Computed values

According to HSE06, Au2CaGeS2Se2 (P21212) has a computed bandgap energy of 2.05 eV.
At the r2SCAN+D3(BJ) level, HfSn2S4Se2 (C2/m) shows a computed bandgap energy of 0.78 eV.
At the HSE06 level, As4Ga2MgSi (C2) shows a computed bandgap energy of 1.31 eV.
At the MS2 level, BaCa5O6 (C2/m) (lattice parameters set to BaSr5O6 values) shows a computed bandgap energy of 3.37 eV.
At the SCAN level, monoclinic BaBiO3 (C2/m) shows a computed bandgap energy of 0.18 eV.
According to HSE06+D3, C2H6Zn (P21/c) (lattice parameters set to C2H6Cd values) has a computed bandgap energy of 5.38 eV.
According to HSE03, AgBr5ClCs2Ge (I4mm) has a computed bandgap energy of 0.00 eV.
According to HSE06, Zr2SnSe6 (C2/m) has a computed bandgap energy of 0.97 eV.
According to LDA, C6H12N2S4Sn (C2/c) (remark: doubtful: it relaxed to a cell whose proportions differ from the given one's by over 8%) has a computed bandgap energy of 2.46 eV.
At the GW (G0W0@PBEsol) level, cubic CTa (under biaxial strain of -1.2% in the (111) plane) shows a computed bandgap energy of 0.00 eV.
At the HSE06 level, ordered Cs0.5K0.5CaSb (P4mm) (lattice parameters set to CsKCa2Bi2 values) shows a computed bandgap energy of 1.91 eV.
According to HSE06, Bi2O5Sn (Cmc21) has a computed bandgap energy of 2.93 eV.
According to vdW-DF-cx, Bi2GeS2Te2 (Imm2) (at p = 2 GPa) has a computed bandgap energy of 0.00 eV.
At the PBEsol level, NbSi (Amm2) shows a computed bandgap energy of 0.00 eV.
According to HSE06+D3(BJ), C4F4S3 (P-1) (remark: doubtful: the cell isn't fully relaxed) has a computed bandgap energy of 3.58 eV.
At the HSEsol level, Co4PdPt3 (P4mm) (spin-unpolarized) shows a computed bandgap energy of 0.00 eV.
At the r2SCAN level, chalcopyrite MgP2Si (-4.5% strain along [110], no Poisson relaxation) shows a computed bandgap energy of 1.58 eV. When unstrained MgP2Si (chalcopyrite, I-42d) is measured, the band gap is 2.34 eV (UV-vis-NIR transmittance).
According to WC, C3Ge3HfTa5 (P3m1) has a computed bandgap energy of 0.00 eV.
At the HSE06 level, AlNbO4 (Cmcm) shows a computed bandgap energy of 5.14 eV.
According to Hartree-Fock, Sb2Se4SnTe (P1) has a computed bandgap energy of 6.75 eV.
At the HSE03 level, AlCu4Ni2 (R3m) (under biaxial strain of -0.8% in the (0001) plane) shows a computed bandgap energy of 0.00 eV.
At the HSE06 level, Li10O9Zn4 (P42/nmc) (under biaxial strain of +1% in the (001) plane) shows a computed bandgap energy of 4.09 eV.
At the HSE06 level, LiAu2 (Fd-3m) shows a computed bandgap energy of 0.00 eV.
According to HSE12s, Co3Ni5 (P4/mmm) has a computed bandgap energy of 0.00 eV.